First-principles data

cubic PbSrRu2O6 (Fm-3m) by MACE-MPA-0 (machine-learned potential) => longitudinal speed of sound in a polycrystal 5.474 km/s, transverse speed of sound in a polycrystal 2.537 km/s, elastic Debye temperature 363.8 K
tetragonal KYBiTaO6 (P4mm) by MACE-MPA-0+D3(BJ) (machine-learned potential) => volume 15.2 Å³/atom
monoclinic LaY2AlO6 (Cm) by MACE-MPA-0+D3(BJ) (machine-learned potential) => volume 13.7 Å³/atom
tetragonal KBa4Bi3O (I4/mcm) by SevenNet-0 (machine-learned potential) => bulk modulus 23 GPa
tetragonal Pb3Ti2SnO9 (P4mm), +1.5% isotropic strain within the (001) plane by DFT (PBE) => calculated smallest direct gap 1.902 eV
orthorhombic AlB2N3 (Cmcm) by HSE06@PBE => calculated band gap 4.11 eV
monoclinic Fe5Co2Ni3 (P2/m), +2% uniaxial deformation along [010], cell otherwise fixed by DFT (PBE) => density of states within about 0.2 eV of the Fermi level 0.938 states/eV per atom, spin polarisation near the Fermi level -50.54 %, largest spin moment on one atom 2.605 μB
rhombohedral Sn5Si9 (R3m), -2.4% uniaxial strain parallel to [11-20] by PET-OMAD-S (machine-learned potential) => volume 24.5 Å³/atom
orthorhombic TiSnO4 (Cmmm) by DFT (PBEsol) => lowest optical phonon at the zone centre (negative if imaginary) -95.63 cm⁻¹
B2 CoFe (Pm-3m), -2.4% isotropic strain within the (001) plane by DFT (PBEsol) (remark: without LO-TO splitting) => highest zone-center phonon frequency 258 cm-1
orthorhombic Fe2PtNi (Pmmm), -1.6% isotropic strain within the (010) plane by DFT (PBEsol) => density of states within about 0.2 eV of the Fermi level 0.642 states/eV per atom, mean Fermi velocity 3.974 10⁵ m/s, spin polarisation near the Fermi level -33.76 %, largest spin moment on one atom 2.643 μB, mean in-plane stress, positive in tension -5.908 GPa
orthorhombic InGaAsSb (Pmm2), +0.75% isotropic strain within the (010) plane by DFT (PBEsol) => volume 28.7 Å³/atom
tetragonal Ta3GeO8 (I-42m) by MACE-MPA-0 (machine-learned potential) => formation energy -2.51 eV/atom
tetragonal LiScFe2O4 (P4/mmm) by HSE03 => largest spin moment on one atom 3.559 μB
La3FeO6 (P3m1) by r2SCAN meta-GGA => calculated band gap 1.39 eV
MoSSe (P-6m2), +1% uniaxial strain along [0001] by PBE+D3(BJ) => volume 18.6 Å³/atom
trigonal LiIn2H6 (P321) by DFT (PBEsol) => density of states within about 0.2 eV of the Fermi level 0.146 states/eV per atom
rutile-type silicon dioxide by HSE06@PBE => calculated band gap 7.52 eV; vs experimental value: optical gap = 8.75 eV (single crystal, 290 K, optical absorption threshold)
GaAlN2 (R3m), R3m order with 50% unlike pairs by r2SCAN meta-GGA => volume 10.9 Å³/atom
HfSnS2Se2 (P3m1), -1.5% biaxial strain in the (0001) plane by GW (G0W0@PBE) => calculated smallest direct gap 1.781 eV
orthorhombic Mn2InB2 (Cmmm), cell parameters taken from Mn2AlB2 by DFT-LDA => density of states within about 0.2 eV of the Fermi level 0.708 states/eV per atom
cubic As (arsenic) (Pm-3m) by optB88-vdW (remark: doubtful) => density of states within about 0.2 eV of the Fermi level 0.449 states/eV per atom
tetragonal MgTiO3 (magnesium metatitanate) (P4mm) by DFT-LDA => calculated smallest direct gap 3.171 eV; vs experimental value: MgTiO3 (R-3): band gap = 3.7 eV (298 K)
bcc Fe (Im-3m) by DFT (PBEsol) => bulk modulus 228 GPa; vs experimental value: bulk modulus = 173 GPa (bcc)